Computed values

Within HSE06+D3, C14H12Br4 in P-1 is found to have a cell volume per atom of 12.7 A^3/atom. Experiment gives C14H12Br4 (P-1) a volume of 12.28 Å³/atom (100 K, diffraction). the Ti-Mo-Al compound Ti3MoAl2 in P4/mmm, no. 123 (P = 2 GPa) was studied in TM, where its cell volume per atom equals 15.7 A^3/atom. iron osmium boride (Fe2OsB3) in R32, no. 155 was studied in r2SCAN, where its cell volume per atom equals 8.9 A^3/atom. niobium selenide (Nb2Se) in P4/nmm, no. 129 was studied in GFN1-xTB (tight binding) (remark: doubtful: it relaxed to a cell whose proportions differ from the given one's by over 8%), where its cell volume per atom equals 17.4 A^3/atom. In experiments on Nb2Se (C2/m), the volume is 18.51 Å³/atom (diffraction). Within OFR2, In6P3AsSb2 in P3m1, no. 156 (uniaxially strained by +1% along [0001]) is found to have a cell volume per atom of 28.9 A^3/atom. Within HSE06, cubic perovskite BaMoO3 is found to have a cell volume per atom of 12.9 A^3/atom. strontium cadmium sulfide (Sr4CdS5) in I4/mmm, no. 139 was studied in r2SCAN, where its cell volume per atom equals 26.3 A^3/atom. Within PET-OMat-S (machine-learned potential), nickel gallium selenide (NiGaSe2) in P-4m2, no. 115 is found to have a cell volume per atom of 21.7 A^3/atom. Hf2NbSe3Te3 in P3m1, no. 156 ((0001) in-plane biaxial strain of -2%) was studied in r²SCAN+rVV10, where its cell volume per atom equals 25.9 A^3/atom. SiP2O6F2 in P-3 (+1.5% biaxial strain in the (0001) plane) was studied in r²SCAN+D3(BJ), where its cell volume per atom equals 11.3 A^3/atom. calcium tungsten manganese phosphide (CaWMnP2) in I-4m2, no. 119 (uniaxially strained by -1% along [100]) was studied in PET-OMat-S (machine-learned potential), where its cell volume per atom equals 17.6 A^3/atom. Within PBEsol, Cu4PbSiS4Se2 in Cm, no. 8 ((001) in-plane biaxial strain of -3.6%) is found to have a cell volume per atom of 19.0 A^3/atom.